In the lab, unstrained SiO2 (P212121) shows a volume of 15.57 Å³/atom (diffraction). SiO₂ in P2₁2₁2₁, No. 19 (+1% biaxial strain parallel to (001)) was studied in MACE-MPA-0 (machine-learned potential), where its volume equals 15.8 Å³ per atom.

Within SevenNet-0 (machine-learned potential), Ti₂CaSrO₆ in Pmn2₁, No. 31 is found to have a volume of 11.9 Å³ per atom.

Within HSE06, Mn₂Ag₂NiO₆ in R3̄, No. 148 (remark: not the ground state) is found to have a volume of 11.5 Å³ per atom.

Within GFN1-xTB (tight binding), Ti3TaC2N2 in R-3m is found to have a volume of 9.1 Å³ per atom.